With mBJ, we obtain for ilmenite-type magnesium metagermanate a calculated min. direct gap of 6.259 eV. Experiment gives MgGeO3 (Pbca) an optical gap of 5.68 eV (polycrystal, 295 K, diffuse reflectance). With HISS, we obtain for La4Se3S3 (Pmc21, no. 26) a calculated bandgap of 1.8 eV. With LDA, we obtain for CdHg4SeTe4 (R3m, no. 160) a volume of 32 Å³/atom. Calculations on InAl2P3 (Imm2) (at 3 GPa) with PBEsol+D3(BJ) yield a calculated min. direct gap of 1.503 eV. Calculations on Zr2WGe2Si4 (C222, no. 21) with PBEsol yield a min. optical phonon freq. at Γ (imag. as negative) of 105.0 1/cm, an electron-phonon coupling strength λ of 0.253 and a mean free path le of conduction electrons at 300 K of 13.17 nm. Calculations on TaPtAl (F-43m, no. 216) (-3.6% strain along the [110] axis, no transverse cell relaxation) with SevenNet-0 (machine-learned potential) yield a strain energy of 15.08 meV per atom and a σ_uniaxial (tensile > 0) of -7.123 GPa. With vdW-DF-C09, we obtain for GaAlNSb (Pmn21) a density of states N(E) averaged over approximately EF ± 0.2 eV of 0.286 states/eV per atom. Calculations on TaVNi6 (Cmmm, no. 65) (uniaxially strained by +2% along [100]) with PBEsol yield a volume of 11 Å³/atom. With PBEsol, we obtain for TiHfV2N4 (P3m1, no. 156) an elastic modulus C33 of 538.7 GPa, an elastic modulus C44 of 112.0 GPa and a VRH Poisson's ratio of 0.368. Calculations on Ba2SH2 (P-3m1, no. 164) with PBEsol yield an elastic modulus C13 of 25.53 GPa, an elastic modulus C33 of 62.34 GPa, an elastic modulus C44 of 21.85 GPa, a VRH Poisson's ratio of 0.269, a longitudinal sound speed in the polycrystalline material of 3.942 km s⁻¹ and a polycrystalline transverse sound velocity of 2.215 km s⁻¹. With optB86b-vdW, we obtain for Fe2Ga2S5 (P-3m1, no. 164) (uniaxially strained by +1.2% along [11-20]) (remark: not the ground state) a calculated bandgap of 0.0 eV. With HSE06, we obtain for CdInPSe (R3m, no. 160) a volume of 27 Å³/atom. With HSE06, we obtain for BaAgAu2Zn (I-4m2, no. 119) (remark: without LO-TO splitting) a top zone-centre optical mode of 121 1/cm. Calculations on Sc3HfSb2C2 (P3m1, no. 156) with mBEEF yield an enthalpy of formation of -0.8 eV per atom. With r²SCAN+D3(BJ)-ATM, we obtain for calcium trisulfide (Aea2, no. 41) (-1.5% (001) biaxial strain) (remark: without LO-TO splitting) a top zone-centre optical mode of 497 1/cm. With TM, we obtain for CuO (P42/mmc) a calculated bandgap of 0.0 eV. With r2SCAN, we obtain for MgYAlPb2 (P3m1, no. 156) a min. optical phonon freq. at Γ (imag. as negative) of 58.98 1/cm. Calculations on CaYC4 (Cmmm, no. 65) with HISS yield a volume of 14 Å³/atom. Calculations on In5AsSb4 (I-4m2, no. 119) with PET-MAD-S 1.6 (machine-learned potential) yield a polycrystalline shear modulus in the Voigt-Reuss-Hill approximation of 22.21 GPa, a Hill Young's modulus EH of 57.36 GPa, an elastic modulus C11 of 80.83 GPa, an elastic modulus C12 of 20.53 GPa, an elastic modulus C13 of 36.35 GPa and an elastic modulus C33 of 64.50 GPa. Calculations on CsIn3Br4 (Cmmm) (on the lattice of TlIn3Br4) with HSE06 yield a calculated bandgap of 2.2 eV. Calculations on alpha-carbon monoxide (P = 1 GPa) with vdW-DF3-opt2 yield a volume of 17 Å³/atom. With SCAN+rVV10, we obtain for LaOsSi3 (I4mm) (-1% biaxial strain in the (001) plane) a density of states N(E) averaged over approximately EF ± 0.2 eV of 0.344 states/eV per atom, a strain energy of 2.637 meV per atom and an average in-plane normal stress (+ tensile, − compressive) of -2.366 GPa. Calculations on TaSe2 (P-6m2) (-3% biaxial strain in the (0001) plane, other dimensions held) with r²SCAN+D3(BJ) yield a density of states N(E) averaged over approximately EF ± 0.4 eV of 0.613 states/eV per atom, a strain energy of 29.67 meV per atom and an average in-plane normal stress (+ tensile, − compressive) of -7.559 GPa. With PBEsol, we obtain for Au2AgSn2 (P-3m1, no. 164) a min. optical phonon freq. at Γ (imag. as negative) of 37.22 1/cm. Calculations on BaGa2H6 (R3m) with r²SCAN+rVV10 (remark: doubtful) yield a hole eff. mass (directional harmonic avg.) of 1.116 m_e. With HSE12, we obtain for KRhSe2 (R3m, no. 160) (+3% biaxial strain parallel to (0001), zero out-of-plane strain) a min. optical phonon freq. at Γ (imag. as negative) of 87.26 1/cm. Calculations on Ga4AlP2As3 (R3m, no. 160) (+3% (0001) biaxial strain) with LDA yield a calculated min. direct gap of 0.403 eV. With PBEsol+D3(BJ), we obtain for SrCa2As2 (P-3m1, no. 164) a conduction-band effective mass of 0.66 m_e. With PBEsol, we obtain for Ca2CrMoO8 (I-4m2, no. 119) a polycrystalline shear modulus in the Voigt-Reuss-Hill approximation of 28.53 GPa, a Hill Young's modulus EH of 76.28 GPa, a highest Gamma-point phonon wavenumber of the calculated cell of 930.8 1/cm, an enthalpy of mixing ΔH_mix from the I41/amd end members CaCrO4 and CaMoO4 of 0.332 meV per atom, a VRH Poisson's ratio of 0.337 and a longitudinal sound speed in the polycrystalline material of 5.769 km s⁻¹. With PET-MAD-S 1.6+D3(BJ) (machine-learned potential), we obtain for ScClI2 (C2/m, no. 12) a bulk elastic modulus of 12 GPa. With SOGGA, we obtain for AgZn2Ga (R3m, no. 160) a density of states N(E) averaged over approximately EF ± 0.2 eV of 0.268 states/eV per atom and an average Fermi velocity of 9.972 10⁵ m/s. Calculations on HfZnBi (I4/mmm) with PBEsol (remark: without LO-TO splitting) yield a top zone-centre optical mode of 174 1/cm.